Simulation summary

1. Na2Mn2Sb2O7 (P-3m1): r2SCAN largest local spin magnetic moment μ_spin 3.750 Bohr magnetons
2. KLaCrO3 (C2), +1.6% biaxial strain in the (001) plane: PBEsol largest local spin magnetic moment μ_spin 2.486 Bohr magnetons, E_strained − E_unstrained 4.695 meV per atom, average in-plane stress (tensile positive) 3.137 GPa
3. α-MnTe (P63/mmc): revTPSS largest local spin magnetic moment μ_spin 4.115 Bohr magnetons [measured: ordered moment = 5 μB (NiAs type, for Mn)]
4. CoCl2 (P-3m1): r²SCAN+rVV10 largest local spin magnetic moment μ_spin 2.602 Bohr magnetons [measured: CoCl2 (R-3m): ordered moment = 3 μB (for Co, neutron diffraction)]
5. VBr3, sheet, +0.5% biaxial strain in its plane: PBE largest local spin magnetic moment μ_spin 1.827 Bohr magnetons
6. CrCoKF6 (C2/c): r2SCAN largest local spin magnetic moment μ_spin 2.870 Bohr magnetons
7. WNiO4 (Cmmm), spins antiparallel between neighbouring (001) planes: rev-vdW-DF2 largest local spin magnetic moment μ_spin 1.280 Bohr magnetons, total energy minus that of the run with ferromagnetic starting moments 6.28 meV per Ni atom [measured: WNiO4 (P2/c): ordered moment = 2.25 μB (single crystal, for Ni, single-crystal neutron diffraction)]
8. TaVO4 (Cmc21): r2SCAN largest local spin magnetic moment μ_spin 1.516 Bohr magnetons
9. BiFeO3 (P4mm): PBE+U (remark: not the ground state) largest local spin magnetic moment μ_spin 4.098 Bohr magnetons [measured: BiFeO3 (R3c): ordered moment = 3.75 μB (for Fe)]
10. Ti2SrB2O7 (R32), uniaxial [11-20] strain of -1.5%: PBEsol largest local spin magnetic moment μ_spin 0.874 Bohr magnetons, E_strained − E_unstrained 0.758 meV per atom, uniaxial stress σ (positive in tension) -0.916 GPa
11. Mn4ScLuO8 (C2/m): HSEsol (remark: not the ground state) largest local spin magnetic moment μ_spin 3.747 Bohr magnetons
12. Zn2FeAs2O8 (P21/c): r2SCAN largest local spin magnetic moment μ_spin 3.680 Bohr magnetons
13. CoRu2Ba6O12 (Cm): PBE+U largest local spin magnetic moment μ_spin 2.690 Bohr magnetons
14. SbFe7O12 (Cm): PBE+U largest local spin magnetic moment μ_spin 4.280 Bohr magnetons
15. Cr2ZrO5 (Cmcm): r2SCAN largest local spin magnetic moment μ_spin 2.900 Bohr magnetons
16. Ni2AgLiF6 (Cmcm): r2SCAN largest local spin magnetic moment μ_spin 1.740 Bohr magnetons